Calculated properties

Task: estimate the PW91 result for B2 RuTi (Pm-3m).
Answer: DOS near EF (about ±0.4 eV) 0.302 states/eV per atom

Task: estimate the PBEsol result for K4ZnAs2 (R-3m) (at 1 GPa) (remark: doubtful).
Answer: hole effective mass (harmonic mean over directions) 2.179 m₀

Task: estimate the r²SCAN result for EuGe2-type CaSi₂.
Answer: DOS near EF (about ±0.2 eV) 0.157 states/eV per atom, average vF 6.553 10⁵ m/s, direction-averaged Drude plasma frequency 2.957 eV, Drude plasma frequency for light polarized in the basal plane 3.199 eV, c-axis unscreened plasma energy 2.400 eV and ⟨ρλ⟩ (orientational average) 39.38 10⁻¹⁶ Ω m²

Q: What does r²SCAN give for cubic V₃W (Fm-3m, cubic)?
A: The DOS near EF (about ±0.4 eV) is 1.308 states/eV per atom.

Q: What does SevenNet-0 (machine-learned potential) give for tetragonal TaTiC₂ (P4/mmm, tetragonal) (periodic 1/1 multilayer)?
A: The atomic volume is 10.8 A^3/atom.

Task: estimate the revTPSS result for TiNbC2 (P4/mmm).
Answer: DOS near EF (about ±0.2 eV) 0.316 states/eV per atom and average vF 6.491 10⁵ m/s

Task: estimate the PET-OMAD-S (machine-learned potential) result for hexagonal VN (P-6m2, hexagonal) (in the unit cell of TaN).
Answer: Hill-averaged shear modulus GH 119.5 GPa, Hill Young's modulus EH 266.4 GPa, C11 286.9 GPa, C12 46.59 GPa, C13 -15.88 GPa and C33 439.0 GPa
Experiment gives unstrained VN (Fm-3m) a shear modulus of 159 GPa (isotropic average). Experiment gives unstrained VN (cubic, Fm-3m) a Young's modulus of 380 GPa (298 K).

Task: estimate the GW (G0W0@PBE) result for B1 KF.
Answer: calculated smallest direct gap 9.847 eV
Experiment gives it a band gap of 10.7 eV (rocksalt).

Task: estimate the PBEsol result for cubic Ag₃Pb (Pm-3m, cubic).
Answer: atomic volume 19.2 A^3/atom

Q: What does WC+SOC give for tetragonal Cu₂RhPt (I4/mmm, tetragonal) (in the unit cell of Ru₂RhPt)?
A: The DOS near EF (about ±0.2 eV) is 1.408 states/eV per atom and the average vF is 2.498 10⁵ m/s.

Q: What does LDA give for hexagonal LiBaBi (P6₃/mmc, hexagonal)?
A: The lowest optical-branch frequency at the BZ center (negative for an imaginary mode) is 55.04 1/cm.

Q: What does PBE give for orthorhombic Li₂PdO₂ (Immm, orthorhombic) (-2.25% [010] uniaxial strain)?
A: The atomic volume is 10.7 A^3/atom.
As measured, unstrained Li2PdO2 (Immm) has a volume of 10.41 Å³/atom (diffraction).

Q: What does PBEsol give for wurtzite MgTe (P63mc)?
A: The atomic volume is 33.4 A^3/atom.
Experimentally, it has a volume of 32.42 Å³/atom (diffraction).

Task: estimate the PET-OMAD-S (machine-learned potential) result for rhombohedral ordered Hg₀.₅Zn₀.₅Se₀.₅Te₀.₅ (R3m, rhombohedral) (remark: without LO-TO splitting).
Answer: highest-frequency Γ mode without LO–TO splitting 175 1/cm

Task: estimate the PBEsol result for cubic BaF₂.
Answer: lattice constant a 6.164 Å, density ρ 4.973 g cm⁻³, mean nearest-neighbor separation 2.669 Å, shortest bond length from Ba to its first coordination sphere 2.669 Å and d_max from Ba to its first coordination shell 2.669 Å
Experimentally, it has a = 6.19 Å and a density of 4.886 g/cm³ (fluorite, 298 K, X-ray density).

Q: What does LDA give for In3GaP4 (P-43m) (remark: doubtful: it includes the strain energy of another functional's geometry)?
A: The alloy formation enthalpy from the F-43m parent compounds InP and GaP is 16.56 meV atom⁻¹.

Q: What does PET-OMAD-S (machine-learned potential) give for RbW3 (Fm-3m)?
A: The formation energy from the elements is 1.99 eV atom⁻¹.

Task: estimate the PBE result for Al3P2As (P3m1).
Answer: conduction-band effective mass 0.33 m₀

Task: estimate the PET-MAD-S 1.6+D3(BJ) (machine-learned potential) result for zinc-blende AlAs (F-43m).
Answer: atomic volume 22.6 A^3/atom
Experimentally, AlAs (F-43m) has a volume of 22.67 Å³/atom (diffraction).

Q: What does PET-OMAD-S (machine-learned potential) give for tetragonal RhNiAl₂ (P4/mmm, tetragonal) (remark: without LO-TO splitting)?
A: The highest-frequency Γ mode without LO–TO splitting is 388 1/cm.

Task: estimate the LDA result for alpha-Sn (Fd-3m) (-3% biaxial strain in the (001) plane, other dimensions held).
Answer: DOS near EF (about ±0.2 eV) 0.033 states/eV per atom, energy difference ΔE with respect to the unstrained lattice 20.90 meV atom⁻¹ and avg. in-plane stress (+ = tension) -3.528 GPa

Task: estimate the PBEsol result for tetragonal ordered Zr₀.₅Ti₀.₅N (P4/mmm, tetragonal) (periodic 1/1 multilayer).
Answer: ab-plane electron-phonon resistivity at room temperature 21.27 uOhm cm, c-axis electron-phonon resistivity at room temperature 17.69 uOhm cm, electron-phonon coupling constant λ 0.883 and electronic mean free path ℓ at room temperature 3.425 nm

Task: estimate the PBEsol result for wurtzite LiI (+3% [11-20]/[0001] shear strain).
Answer: lowest optical-branch frequency at the BZ center (negative for an imaginary mode) 28.93 1/cm

Task: estimate the PBE result for wurtzite CdS (P6₃mc, hexagonal).
Answer: relative energy vs. the sphalerite-type polymorph -1.20 meV atom⁻¹